SrAsFeSnO6 (R3) by DFT (PBE) => ΔE_f -1.62 eV/atom
HfN4Nb3 (P-6m2) by DFT (PBEsol) => volume 10.6 Å³/atom
O6ReW (P4/mmm) by rev-vdW-DF2 => volume 13.5 Å³/atom
Ag2Al4MoNb (Pmm2), under biaxial strain of -1.6% in the (100) plane by DFT (PBEsol) => density of states within about 0.2 eV of the Fermi energy 0.608 states/eV per atom, E_strain 3.801 meV atom⁻¹, mean in-plane stress (negative in compression) -2.344 GPa
AuGe2In2Pt (R-3m) by DFT (PBE) => theoretical density 9.590 g/cm3, average nearest-neighbor distance 2.729 Å, lattice parameter a 4.373 Å, mean bond length between the In site and its 7 nearest neighbours 2.956 Å
Ag2As2HgMgS6 (P1), [100] axis strained uniaxially by +1.5% by DFT (r2SCAN) (remark: doubtful) => harmonic mean of the directional hole effective masses 1.178 mₑ
B13Ge2 (R-3m) by PET-OMAD-S (machine-learned potential) => ΔE_f 0.33 eV/atom
N2NbTa (Imm2), [001] axis strained uniaxially by +3% by DFT (PBE) (remark: doubtful) => density of states within about 0.2 eV of the Fermi energy 0.065 states/eV per atom
rutile NbO2 by DFT (PBEsol) => density of states within about 0.2 eV of the Fermi energy 0.520 states/eV per atom
CuTi (R-3m) by PET-OMAD-S (machine-learned potential) => arithmetic mean of the Voigt and Reuss shear moduli 29.76 GPa, aggregate Young's modulus Y (VRH) 82.18 GPa, elastic stiffness constant C11 163.6 GPa, elastic stiffness constant C12 77.00 GPa, elastic stiffness constant C13 85.85 GPa, elastic stiffness constant C33 221.8 GPa [measured: CuTi (amorphous): Young's modulus = 98.6 GPa]
O2Ti-II (Pbcn), under biaxial strain of +1% in the (010) plane by DFT (PBEsol) => volume 10.3 Å³/atom [measured: unstrained O2Ti (P42/mnm): volume = 10.41 Å³/atom (diffraction)]
Ge6Si5Sn (Pm), [100] axis strained uniaxially by +1.6% by DFT (r2SCAN) => lattice parameter a 7.019 Å, lattice parameter b 3.970 Å, lattice parameter c 9.745 Å, theoretical density 4.250 g/cm3, average nearest-neighbor distance 2.416 Å, d_min(Si–first shell) 2.376 Å
GeSi (P-6m2), under biaxial strain of -0.5% in the (10-10) plane by Tersoff (force field) => frequency of the lowest Γ-point optical mode (negative values denote imaginary frequencies) 124.6 cm^-1
GeSe, two-dimensional crystal, uniaxial strain ε_xx = +0.75%, x ∥ shortest lattice vector by DFT (PBEsol) => in-plane transverse strain -0.606 %
nitratine (NNaO3), under biaxial strain of -0.75% in the (0001) plane by SevenNet-l3i5+D3(BJ) (machine-learned potential) => E_strain 0.283 meV atom⁻¹, mean in-plane stress (negative in compression) -0.485 GPa
NbPtS2Se2 (P3m1) by r2SCAN+D3(BJ)-ATM (remark: doubtful: it includes the strain energy of another functional's geometry) => ΔE_f -0.52 eV/atom
MnBi2Te4, sheet by vdW-DF2 => electron affinity (EA) 4.52 eV
BiSbTe3 (Cc) by DFT (PBE) => calculated lowest direct band-gap energy E_dir 0.497 eV
GaAl3N4 (P3m1), -0.5% biaxial strain in the (0001) plane by GW (G0W0@PBEsol) => calculated lowest direct band-gap energy E_dir 4.861 eV [measured: Al0.75Ga0.25N (alloy, wurtzite, P63mc): band gap = 5.25 eV (film, 300 K, deep-UV photoluminescence)]
NbS8TaW2 (P1) by PBE+D3(BJ) (remark: doubtful: it relaxed to a cell whose proportions differ from the given one's by over 8%) => calculated band gap 0.00 eV
Ni2PdPtSi4 (Pm), (100) biaxial strain, ε_∥ = +2.4%, ε_⊥ = 0 by DFT (PBEsol) => average nearest-neighbor distance 2.358 Å, d_min(Pt–first shell) 2.419 Å, maximum distance from Pt to its first-shell neighbors 2.917 Å
Ti3C2F (P-4m2) by DFT (PBEsol) => volume 11.2 Å³/atom
C54 Si2Ti, under biaxial strain of +3.6% in the (001) plane by MACE-MPA-0 (machine-learned potential) => volume 14.8 Å³/atom [measured: unstrained Si2Ti (Fddd): volume = 14.14 Å³/atom (diffraction)]
SSe2Zn3 (P3m1) by GLLB-SC => calculated lowest direct band-gap energy E_dir 2.280 eV